DFT results

Calculations on L12 NbIr₃ (under 2 GPa) with HSE12 yield an electronic DOS in a window of about ±0.2 eV centered on the Fermi energy of 0.207 states/eV per atom and a ⟨vF⟩ of 8.932 10⁵ m/s.
Calculations on As2 Ba3 Br3 P1 Sr3 (Cm) with GGA-PBEsol (remark: doubtful) yield a CBM effective mass of 0.44 m0.
Calculations on K3 O2 Rb1 (P-4m2) with DFT-LDA yield a formation energy from the elements of -1.43 eV per atom.
Calculations on Al1 Au1 S1 Se1 (P2) with rev-vdW-DF2 (remark: doubtful: it includes the strain energy of another functional's geometry) yield a ΔE_mix vs. P2/c AuAlS₂ and P2/c AuAlSe₂ of 8.593 meV/atom.
Calculations on Bi1 Ga1 In1 O6 Sb1 (R3) (under 2 GPa) with r²SCAN yield a cell volume per atom of 13.3 Å3/atom.
With r2SCAN+rVV10, we obtain for MnCo2CuN (P4/mmm) an electronic DOS in a window of about ±0.2 eV centered on the Fermi energy of 0.564 states/eV per atom, a degree of spin polarisation around EF of -55.42 % and a highest spin moment of any atom of 3.214 μ_B.
Calculations on Ge1 Pd6 Si2 (P-6) with SevenNet-l3i5 (machine-learned potential) yield a softest optical mode frequency at q = 0 (negative if unstable) of 46.95 1/cm.
Calculations on B4 Nb1 Ni1 (Cmmm) with HISS yield an electronic DOS in a window of about ±0.4 eV centered on the Fermi energy of 0.242 states/eV per atom.
With GGA-PBEsol, we obtain for CaGa2SiN4 (I-42m) a ΘD (elastic) of 564.6 K.
With GGA-PBEsol, we obtain for Cu1 La2 Li1 O2 Se2 (P-4m2) an elastic modulus C13 of 50.20 GPa, an elastic modulus C33 of 92.09 GPa, an elastic modulus C44 of 41.68 GPa, an isotropic Poisson ratio (VRH) of 0.258, an isotropic aggregate VP of 4.605 km/s and a transverse acoustic velocity vT in polycrystalline form of 2.630 km/s.
Calculations on Ge1 Hf1 Pd1 (F-43m) with rSCAN yield a softest optical mode frequency at q = 0 (negative if unstable) of 170.1 1/cm.
Calculations on hexagonal cadmium selenide ((11-20)-plane biaxial strain: -0.8%) with PET-OMAD-S (machine-learned potential) yield a cell volume per atom of 28.0 Å3/atom. Experimentally, unstrained CdSe (P63mc) has a volume of 28.05 Å³/atom (diffraction).